DFT results

compound, space group, system, method, remark, result, measured
delafossite copper indium oxide, -, "neutral missing oxygen atom (VO), pure-element reservoirs, 28-atom supercell", DFT-PBE, -, E_f 3.6 eV, -
Ir2Zn11, I-43m, "Ru substituting for Ir, 1 in 4", DFT-PBEsol, doubtful, density of electronic states g(E) within roughly 0.4 eV on either side of the Fermi level 0.383 states/eV per atom, -
Na3LiAgCl3Br2, Imm2, "(100) surface, 7.9 Å film", r²SCAN+rVV10, -, VBM depth below vacuum 5.8 eV, -
Li12HgAg3, Pm-3m, -, DFT-PBE, -, calculated E_gap 0.0 eV, -
Sc5InN6, C2/m, "(100) surface, 9.5 Å film", PET-MAD-S 1.6 (machine-learned potential), -, E_surf 2.9 J/m2, -
NiPd2IrGe2(100) slab, P4/nmm, 7.4 Å thick layer, DFT-PBEsol, -, mean nearest-neighbour distance 2.418 Å; film thickness (nucleus to nucleus) 5.901 Å; minimum interatomic distance 2.318 Å, -
HfTi3, Imm2, "(100) surface, 6.0 Å film", DFT-PBEsol, -, work function 3.3 eV, -
calcium difluoride, Fm-3m, -, DFT-PBE, -, V/N 14 Å^3/atom, "volume = 13.50 Å³/atom (100 K, diffraction)"
AuPd, -, "(110)-oriented film, roughly 10 Å in thickness, a {100} face of the cubic parent, outermost gold substituted with platinum", DFT (LDA), doubtful, work function 5.8 eV, -
ordered PbSi1.5Ge2.5, Cm, -, DFT-PBE, -, crystal density 5.524 g/cc; mean nearest-neighbour distance 2.494 Å; unit-cell parameter a 13.82 Å; unit-cell parameter b 4.143 Å; lattice parameter c 10.32 Å; β angle of the conventional unit cell 118.7 deg, -
SiO2, Ima2, "N substituting for O (site 3 of 3), 6.25% N", DFT-PBE, -, total magnetic moment per cell 1 μ_B; largest local spin magnetic moment μ_spin 0.533 μ_B, -
TiCu4S4(001) slab, I-42m, 5.3 Å thick layer, DFT-PBE, -, mean nearest-neighbour distance 2.222 Å; film thickness (nucleus to nucleus) 2.931 Å; minimum interatomic distance 2.144 Å, -
β-gallium sesquioxide(100) slab, C2/m, 6.1 Å thick layer, DFT-PBEsol, doubtful: it includes the strain energy of another functional's geometry, E_surf 0.7 J/m2, -
alpha-Ga4GeO8, C2/m, "neutral hydrogen interstitial (H_i), pure-element reservoirs, 26-atom supercell", DFT-PBE, doubtful: it includes the strain energy of another functional's geometry, E_f 1.2 eV, -
rock-salt lead monotelluride, Fm-3m, "substitutional indium impurity at the lead site (InPb), 1/16 substitution", DFT-PBE, -, unit-cell parameter a 6.548 Å; average of the 6 shortest interatomic distances from the doping site 3.228 Å; relative change in volume per atom -0.648 %, -
ordered GaTe0.25Se0.75, P3m1, "substitutional chlorine impurity at the selenium site (ClSe) (site 2 of 3), 1/12 substitution", PBE+D3(BJ), doubtful, substitution energy E_sub 0.5 eV, -
orthorhombic germanium(II) sulfide, -, "ultrathin sheet, 1 layer thick", DFT (LDA), -, conduction band minimum below the vacuum level 3.5 eV, GeS (Pnma): electron affinity = 4.11 eV (photoemission ionisation energy minus band gap)
NiCo2Si6, P-3m1, "substitutional arsenic impurity at the silicon site (AsSi) (next to 4 Co), 1/24 substitution", r²SCAN+SOC, doubtful: it includes the strain energy of another functional's geometry, substitution energy E_sub 1.0 eV, -
La2HfTiO7, Imma, -, DFT-PBEsol, -, hole effective mass m_h* harmonically averaged over directions 0.667 m₀; ΔH_mix relative to La2Hf2O7 (Fd-3m) and La2Ti2O7 (Fd-3m) 3.249 meV/atom, -
ordered WS0.75Te1.25, Pm, -, r²SCAN+rVV10, doubtful: it includes the strain energy of another functional's geometry, formation energy -0.3 eV/atom, -
cadmium(II) selenide(11-20) slab, P6_3/mmc, 8.1 Å thick layer, DFT-PBEsol, -, VBM depth below vacuum 5.9 eV, "CdSe (wurtzite, P63mc): ionisation energy = 6.62 eV (photothreshold)"
B4N2PAs(11-20) slab, P3m1, 4.4 Å thick layer, DFT-PBE, -, density of electronic states g(E) within roughly 0.2 eV on either side of the Fermi level 0.109 states/eV per atom, -
AuPtBa2As2, P-6m2, -, PET-MAD-S 1.6 (machine-learned potential), -, incompressibility 59 GPa, -
SnPb(11-20) slab, R-3m, 8.5 Å thick layer, DFT-PBE, -, work function 3.5 eV, -
rutile hafnium(IV) oxide(001) slab, P4_2/mnm, 8.0 Å thick layer, HSE06@PBE, -, conduction band minimum below the vacuum level 1.6 eV, HfO2 (phase not stated): electron affinity = 2.7 eV
RuMo(11-20) slab, P-6m2, 8.2 Å thick layer, DFT-PBEsol, -, density of electronic states g(E) within roughly 0.2 eV on either side of the Fermi level 0.968 states/eV per atom, -
cubic boron nitride(110) slab, -, 7.6 Å thick layer, r²SCAN+rVV10, -, calculated E_gap 3.0 eV, "bulk BN (cubic, F-43m): band gap = 6.0 eV (uncertainty 0.5 eV, X-ray emission spectra)"
SnZrS2Se2, Pm, -, rev-vdW-DF2, -, density of electronic states g(E) within roughly 0.2 eV on either side of the Fermi level 0.177 states/eV per atom, -
triiron aluminide, -, "(110)-oriented film, thickness of about 8 Å, with substitution of the outermost Fe by Ru", DFT-PBE, -, work function 4.7 eV, -
Fe3Ni2, C2/m, "(100) surface, 5.8 Å film", DFT-PBEsol, -, magnetization M 1.9 μB/atom, -
InScN2, P3m1, "(11-20) surface, 5.3 Å film", DFT-PBEsol, -, E_surf 1.6 J/m2, -
TaSi2, P3112, "Mo substituting for Ta, 1 in 9", DFT-PBEsol, -, density of electronic states g(E) within roughly 0.4 eV on either side of the Fermi level 0.304 states/eV per atom, -